Computed values

At the DFT-PBE level, Ag2Al3Co2 (Cm) shows a calculated bandgap energy of 0.00 eV.

At the HSE06@PBE level, GaAl5P5Sb (Cm) shows a calculated bandgap energy of 1.39 eV.

At the GW (G₀W₀@PBE) level, ε-iron monosilicide ((111) plane strained biaxially by +2%) (remark: doubtful: the step to a band edge, which was taken from another method's bands, may not hold here) shows a calculated bandgap energy of 0.25 eV. Experiment gives unstrained FeSi (P213) a band gap of 0.06 eV (electrical transport).

According to DFT-PBE, HfNb2Si4W (Pm) has a calculated bandgap energy of 0.00 eV.

At the rVV10 level, HfN2Ta (P-6m2) shows a calculated bandgap energy of 0.00 eV.

At the PBE0 level, NaSc2FeO6 (R-3) shows a calculated bandgap energy of 3.54 eV.

According to DFT-PBE, L10 CuNi ((001) plane strained biaxially by -1.6%) has a calculated bandgap energy of 0.00 eV.

At the DFT-PBEsol level, Al3Co2FeNi2 (I4mm) (uniaxial [100] strain of -0.8%) shows a calculated bandgap energy of 0.00 eV.

At the HSEsol level, CuPt-ordered GaInSb2 shows a calculated bandgap energy of 0.00 eV. In the lab, Ga0.5In0.5Sb (alloy, F-43m) shows a band gap of 0.34 eV.

At the hybrid DFT (HSE06) level, PbSSeSn (R3m) (shear strain of +2.25% between the [1-100] and [0001] directions) shows a calculated bandgap energy of 0.44 eV.

At the DFT-PBE level, magnesium metaphosphate (P42/mnm) shows a calculated bandgap energy of 1.98 eV.

According to mBJ, Al2GaInO6 (R3) ((0001) plane strained biaxially by +1.6%) has a calculated bandgap energy of 4.49 eV.

At the hybrid DFT (HSE06) level, GePbSSe (Pmn21) (remark: doubtful: the step to a band edge, which was taken from another method's bands, may not hold here) shows a calculated bandgap energy of 0.62 eV.

At the GFN1-xTB (tight binding) level, MoNb3S8 (Pmm2) (+2% [001] uniaxial strain, lateral dimensions fixed) (remark: doubtful: it relaxed to a cell whose proportions differ from the given one's by over 8%) shows a calculated bandgap energy of 0.00 eV.

According to PBE0@PBE, HfS8Sn3 (R-3m) ((0001) plane strained biaxially by +1%) has a calculated bandgap energy of 2.27 eV.

According to HSE06@PBE, In2ClBr (Amm2) has a calculated bandgap energy of 1.09 eV.